PBE predicts that a neutral Zr-on-Ti antisite defect in hafnium zirconium titanium nitride HfZr2TiN4 in Pmm2, No. 25 (32-atom simulation cell, with respect to the elemental phases) has a formation energy E_f of -0.40 eV.

In experiments on MgCo6Ge6 (P6/mmm), the volume is 13.27 Å³/atom (diffraction). PBEsol predicts that MgCo6Ge6 in P6/mmm has a cell volume per atom of 12.7 Å³/atom.

PBEsol predicts that Ruddlesden-Popper Rb2CdCl4(100) surface (13.0 Å thick layer) has an E_vac − E_CBM of 3.10 eV.

PBE+D3(BJ) predicts that N substituting for O in montroydite (HgO) in Pnma (1 in 16) has a net magnetic moment of the simulation cell (spin only) of 1 μB.

HSE06 gives SnGe3Te4(010) surface in Cm, No. 8 (10.6 Å thick layer) an E_vac − E_CBM of 4.10 eV.

PBE+D3(BJ) gives a neutral missing W atom in WNbS3Te in P3m1, No. 156 (24-atom simulation cell) (remark: doubtful) a mean density of states in a window of roughly ±0.4 eV centred on EF of 0.807 states/eV per atom.

PET-OMat-S (machine-learned potential) predicts that Pd substituting for Ni in PtNiSi2 in Pmn21 (1 in 8) has a substitution energy E_sub of -0.17 eV.

PBEsol predicts that a neutral Rh-on-Co antisite in RhCo in P-6m2 (under +2% of biaxial strain in the (0001) plane, 36-atom cell, Co-rich) has a formation energy E_f of -0.29 eV.